GGA-PBE predicts that hexagonal LiBaBi [P$\bar{6}$m2, #187] has a bulk modulus of 26 GPa.

optB86b-vdW predicts that awaruite (Ni$_{3}$Fe) has a bulk modulus of 211 GPa.

SevenNet-l3i5 (machine-learned potential) predicts that monoclinic NbBiO$_{5}$ [Cc, #9] has a bulk modulus of 86 GPa.

PET-OMat-S (machine-learned potential) predicts that tetragonal lanthanum oxychloride [P4/nmm, #129] has a bulk modulus of 68 GPa.

In experiments on CrN (Fm-3m), the bulk modulus is 257 GPa (powder, 300 K, synchrotron X-ray diffraction in a large-volume press). PET-OMat-S (machine-learned potential) predicts that rock-salt CrN [Fm-3m] (remark: not the ground state) has a bulk modulus of 201 GPa.

SevenNet-l3i5 (machine-learned potential) gives monoclinic Pb$_{2}$BiTaS$_{6}$ [C2/m, #12] a bulk modulus of 53 GPa.

r²SCAN predicts that MgSnN2 [P3m1] has a bulk modulus of 126 GPa.

PET-OMat-S (machine-learned potential) predicts that rhombohedral ordered Sn$_{0.2}$Si$_{0.8}$C [R3m, #160] has a bulk modulus of 178 GPa.

In the lab, Ba (Im-3m) shows a bulk modulus of 9.6 GPa (bcc). GGA-PBEsol gives body-centered cubic barium a bulk modulus of 9 GPa.

PET-OMat-S (machine-learned potential) predicts that orthorhombic magnesium orthostannate [Pbam, #55] has a bulk modulus of 128 GPa.

Measurements on TaC (Fm-3m) find a bulk modulus of 344 GPa (room-temperature experiment of Brown et al. 1966). r²SCAN predicts that rocksalt tantalum carbide [Fm$\bar{3}$m, #225] has a bulk modulus of 335 GPa.

Experimentally, Al (Fm-3m) has a bulk modulus of 72.2 GPa (300 K). r2SCAN+rVV10 gives Al [Fm-3m] (started as fcc) a bulk modulus of 94 GPa.

GGA-PBE predicts that rhombohedral InGaPSb [R3m, #160] has a bulk modulus of 51 GPa.

PET-OMAD-S (machine-learned potential) predicts that trigonal CdMg$_{3}$S$_{2}$Se$_{2}$ [P3m1, #156] has a bulk modulus of 52 GPa.

MACE-MPA-0 (machine-learned potential) gives rhombohedral MnNiSe$_{2}$ [R$\bar{3}$m, #166] a bulk modulus of 82 GPa.

PET-OMat-S (machine-learned potential) predicts that hexagonal Mn$_{3}$Pd [P$\bar{6}$m2, #187] has a bulk modulus of 30 GPa.